Within HSE06, CaZr(BO3)2 (calcium zirconium borate) in R-3, #148 is found to have an atomic volume of 11 Å3/atom.
Within r²SCAN+U, Mg2MnO6W in R3, #146 is found to have an atomic volume of 11 Å3/atom.
Ga2O6Sr3 in P2_1/c, #14 was studied in HSE06, where its atomic volume equals 17 Å3/atom.
Within r²SCAN, Fe4Ge4Zr3 in Immm, #71 is found to have an atomic volume of 16 Å3/atom.
beta-Mg3As2 in P-3m1 was studied in r²SCAN+rVV10, where its atomic volume equals 21 Å3/atom. In experiments on Mg3As2 (Pn-3m), the volume is 22.70 Å³/atom (diffraction).
Within r²SCAN, PdTi2V in P4/mmm, #123 is found to have an atomic volume of 15 Å3/atom.
Cu2Se3SiTeZn in P1, #1 was studied in HSE06+D3, where its atomic volume equals 22 Å3/atom.
Ir3Si4Zr2 in Cmce, #64 was studied in r²SCAN, where its atomic volume equals 15 Å3/atom.
Within r²SCAN, B8Rh18VZn10 in P4/mbm, #127 is found to have an atomic volume of 12 Å3/atom.
Within r²SCAN, Cu3Mo2O9 in P-1, #2 is found to have an atomic volume of 13 Å3/atom. Measurements on Cu3Mo2O9 (Pna21) find a volume of 13.74 Å³/atom (diffraction).
Within r²SCAN, Cu4Rh in R-3m, #166 is found to have an atomic volume of 12 Å3/atom.
LiPd6Zr in P4/mmm, #123 was studied in r²SCAN, where its atomic volume equals 15 Å3/atom.
B20 nickel monosilicide in P2_13, #198 was studied in r²SCAN, where its atomic volume equals 11 Å3/atom. In experiments on NiSi (Pnma), the volume is 12.15 Å³/atom (diffraction).
Ag8B8O31TeZn16 in Cm, #8 was studied in r²SCANh, where its atomic volume equals 11 Å3/atom.
half-Heusler MgPtSb in F-43m, #216 was studied in r²SCAN, where its atomic volume equals 21 Å3/atom.
Within r²SCAN+rVV10, YInO3 in Pnma is found to have an atomic volume of 13 Å3/atom. In the lab, YInO3 (P63cm) shows a volume of 13.86 Å³/atom (diffraction).
In2LaNi3 in P-62m, #189 was studied in r²SCAN, where its atomic volume equals 18 Å3/atom.
LuBiO4 in P4212 was studied in r²SCANh, where its atomic volume equals 12 Å3/atom.
Within HSE06+D3, K2P3 in Fmmm is found to have an atomic volume of 26 Å3/atom.
Within r²SCAN+rVV10, Ge5Pt3Tb2 in Cmc2_1, #36 is found to have an atomic volume of 18 Å3/atom.
Within r²SCAN, Mg2TeSe in R3m is found to have an atomic volume of 30 Å3/atom.
MnGa2S4 in I-4 was studied in r²SCAN, where its atomic volume equals 22 Å3/atom. Experiment gives MnGa2S4 (C2/c) a volume of 20.77 Å³/atom (diffraction).
FePt3Sb8 in P2/m, #10 was studied in r²SCAN, where its atomic volume equals 23 Å3/atom.
Within r²SCAN, MnSiTa in P-62m, #189 is found to have an atomic volume of 14 Å3/atom.